{"formula": "Fe3Al2Si", "sg": "P63/mmc", "xc": "HSE", "computed band gap [eV]": 0.00}
{"formula": "MnFe2Ni", "sg": "P4mm", "xc": "HISS", "computed band gap [eV]": 0.00}
{"formula": "SrCaNi4F12", "sg": "C2/m", "xc": "HSE", "computed band gap [eV]": 6.37}
{"formula": "HfZr4N", "sg": "P-1", "case": "(110) face, slab thickness = 11.1 Å", "xc": "HSE", "computed band gap [eV]": 0.00}
{"formula": "CuCd2GaS4", "sg": "I-42m", "xc": "HSE", "computed band gap [eV]": 1.93}
{"formula": "CoPd2", "sg": "C2/m", "case": "(100) surface, 9.7 Å film", "xc": "PBEsol+DMFT", "computed band gap [eV]": 0.00}
{"formula": "Ca2ZnNAs", "sg": "P21/m", "xc": "SOGGA", "computed band gap [eV]": 0.61}
{"formula": "Cs2GeBr6", "sg": "Fm-3m", "case": "(110) face, slab thickness = 11.3 Å", "xc": "PBEsol+D3", "computed band gap [eV]": 1.11}
{"formula": "Nb3Cr", "sg": "Fm-3m", "xc": "r²SCAN+SOC", "computed band gap [eV]": 0.00}
{"formula": "Be2Cd2STe3", "sg": "Pmm2", "xc": "DFT-LDA", "computed band gap [eV]": 0.94}
{"formula": "Sn3S5Se", "sg": "P31m", "xc": "HSE06+D3", "computed band gap [eV]": 2.27}
{"formula": "BaGeP2", "sg": "I-42d", "case": "(110) face, slab thickness = 15.2 Å", "xc": "HISS", "computed band gap [eV]": 1.73}
{"formula": "WIr3Co2", "case": "(110)-oriented slab, thickness ≈ 8 Å, indices referred to the ordered cell, Ni substituted for the outermost Co", "xc": "HSE", "computed band gap [eV]": 0.00}
{"formula": "SnAu", "sg": "Pm-3m", "case": "(110) face, slab thickness = 12.3 Å", "xc": "MS0", "computed band gap [eV]": 0.00, "observed": "bulk SnAu (B8_1, P63/mmc): band gap = 0 eV (a metal, no gap)"}
{"formula": "Rb2Li2PbO4", "sg": "C2/m", "case": "(010) face, slab thickness = 5.1 Å", "xc": "HSE", "computed band gap [eV]": 0.00}
{"formula": "CrGaSe3", "sg": "P21/m", "case": "sheet, 2 layers", "xc": "HSE", "computed band gap [eV]": 1.43}
{"formula": "CoSnF6", "sg": "R-3", "case": "(10-10) face, slab thickness = 4.5 Å", "xc": "HSE", "computed band gap [eV]": 1.76}
{"formula": "Ta3WSTe7", "sg": "Cm", "xc": "MS-PBEl", "computed band gap [eV]": 0.00}
{"formula": "ScNbC2", "sg": "P63/mmc", "xc": "HSE", "computed band gap [eV]": 0.00}
{"formula": "CoPtNiSi3", "sg": "R3m", "case": "(11-20) face, slab thickness = 7.4 Å", "xc": "HSE", "computed band gap [eV]": 0.00}
{"formula": "CsMgAgS2", "sg": "Cmme", "xc": "DD-RSH-CAM", "computed band gap [eV]": 4.23}
{"formula": "GaIn2N3", "sg": "Cc", "xc": "evGW@r²SCAN", "computed band gap [eV]": 0.71}
{"formula": "Mg3RuPd2In2Ge", "sg": "Amm2", "xc": "r²SCAN", "computed band gap [eV]": 0.00}
{"formula": "CaIrSn3", "sg": "I4mm", "xc": "WC", "computed band gap [eV]": 0.00}
{"formula": "HfAuAg", "case": "(110)-oriented slab, thickness ≈ 8 Å, Cd substituted for the outermost Ag", "xc": "r²SCAN", "computed band gap [eV]": 0.00}
{"formula": "Rb2ScAlF4Cl4", "sg": "I4/mmm", "xc": "HSE03", "computed band gap [eV]": 5.78}
{"formula": "TiTe5", "sg": "Cmcm", "case": "isolated sheet, number of layers: 1", "xc": "HSE06+D3(BJ)", "computed band gap [eV]": 0.00}
{"formula": "Mg4Sc3Ag", "sg": "P4/mmm", "case": "(110) face, slab thickness = 9.8 Å", "xc": "HSE", "computed band gap [eV]": 0.00}
{"formula": "Mo2O2I7Cl", "sg": "P1", "xc": "HSE", "computed band gap [eV]": 0.00}
{"formula": "zinc carbodiimide", "sg": "I-42d", "case": "(110) face, slab thickness = 15.5 Å", "xc": "HSE", "computed band gap [eV]": 4.44, "observed": "bulk ZnCN2 (I-42d): band gap = 4.32 eV (indirect gap)"}
{"formula": "AuAgSb", "sg": "F-43m", "xc": "HSE", "computed band gap [eV]": 0.00}
{"formula": "CuFe4Pd2Ni", "sg": "P4/mmm", "xc": "GGA-PBEsol", "computed band gap [eV]": 0.00}